First-principles data

Crystal, Space group, System, Theory, Result, experimental value
Ba3ZnIn, Pmc21, (100) surface, r2SCAN, surface energy per unit area 0.5 J m⁻², -
Ag2CrCl6, "P-1, no. 2", -, HSE06, calculated direct band gap 0.09 eV, -
Ti2Zn2Al, "Cmmm, no. 65", -, r2SCAN, compression modulus 116 GPa, -
HgGa2Se3, Pmma, -, r2SCAN, compression modulus 46 GPa, -
Cu2ZnSiSeS3, Cm, -, TASK, calculated TASK lowest direct band gap minus fundamental band gap 0.00 eV, -
LaCu2Ga2, "I4/mmm, no. 139", -, r2SCAN, volume per atom 18 A^3/atom, -
Cu2InAlS4, I-4, -, r²SCAN+rVV10, "κL along a at room temperature (BTE, r2SCAN) 7.43 W m⁻¹ K⁻¹; phonon thermal conductivity along b at room temperature from r²SCAN Boltzmann transport calculations 7.43 W m⁻¹ K⁻¹; r2SCAN BTE lattice thermal conductivity along c at room temperature 6.50 W m⁻¹ K⁻¹; phonon mean free path at which the normalized cumulative κL reaches 0.5 (BTE with r2SCAN, T = 300 K) 176.0 nm; average LTC at room temperature excluding isotope scattering, from r2SCAN Boltzmann transport calculations 7.15 W m⁻¹ K⁻¹; r2SCAN+rVV10 four-phonon scattering fraction for heat-carrying modes at room temperature 17.2 %", -
La4As3S, "Cmmm, no. 65", -, "phonons alone in r²SCAN, at 300 K", "electron mean free path λ at room temperature (r2SCAN, with any SOC correction) 12.6 nm; phonon-limited electrical resistivity at room temperature (r2SCAN, including any spin-orbit correction) 24.52 micro-ohm cm", -
Y6VO12, R-3, -, r2SCAN, volume per atom 13 A^3/atom, -
Hf4Zr3N8, "C2/m, no. 12", -, r2SCAN, enthalpy of formation -1.9 eV per atom, -
Be2Si2As3P, "C2, no. 5", -, Slack's formula on r²SCAN's elastic constants, phonon thermal conductivity at room temperature (Slack model) 27.82 W m⁻¹ K⁻¹, -
Ba5Mo2N7, "P-1, no. 2", start: r²SCAN, G0W0@r²SCAN, "minimum over k of Ec(k) − Ev(k) in r2SCAN-based G0W0 1.81 eV; energy difference between the lowest direct and fundamental quasiparticle gaps (G₀W₀, r²SCAN starting point) 0.03 eV", -
Aurivillius-phase SrBi2Ta2O9, "Cmc2_1, no. 36", (311) face, r2SCAN, surface energy per unit area 1.0 J m⁻², -
Rh2UO6, "P4_2/mnm, no. 136", -, r2SCAN, "κL along a at room temperature (BTE, r2SCAN) 21.03 W m⁻¹ K⁻¹; phonon thermal conductivity along b at room temperature from r²SCAN Boltzmann transport calculations 21.03 W m⁻¹ K⁻¹; r2SCAN BTE lattice thermal conductivity along c at room temperature 23.51 W m⁻¹ K⁻¹; phonon mean free path at which the normalized cumulative κL reaches 0.5 (BTE with r2SCAN, T = 300 K) 78.6 nm; average LTC at room temperature excluding isotope scattering, from r2SCAN Boltzmann transport calculations 21.93 W m⁻¹ K⁻¹; four-phonon scattering fraction for heat-carrying modes at room temperature from the Boltzmann transport equation with r2SCAN 2.8 %", -
Na2Pd6B, "Fm-3m, no. 225", -, r2SCAN, enthalpy of formation -0.3 eV per atom, -
SrAg2In5, "Immm, no. 71", (121) face, r2SCAN, surface energy per unit area 0.6 J m⁻², -
CaAl2O4, P21/c, -, PBEsol, compression modulus 86 GPa, -
orthorhombic MoO3, -, -, HSE06, calculated band gap 3.3 eV, band gap 3.2 eV (orthorhombic alpha-MoO3)
SrSc2O4, "Cmcm, no. 63", -, PBE0, calculated band gap 5.2 eV, -
BeSnAsP, "Cc, no. 9", -, "an optimally tuned hybrid (PBE-based, with a spin-orbit correction)", calculated band gap indirectness (E_dir − Eg) from the optimally tuned hybrid 0.16 eV, -
TiRuSi, "Ima2, no. 46", -, r2SCAN, volume per atom 14 A^3/atom, volume 14.16 Å³/atom (diffraction)
MgAlH5, "C222_1, no. 20", -, r²SCAN+rVV10, enthalpy of formation -0.2 eV per atom, -
Ti2InN MAX phase, -, (10-11) face, r2SCAN, surface energy per unit area 1.7 J m⁻², -
TiSnO4, "Cmmm, no. 65", (130) face, r2SCAN, surface energy per unit area 1.3 J m⁻², -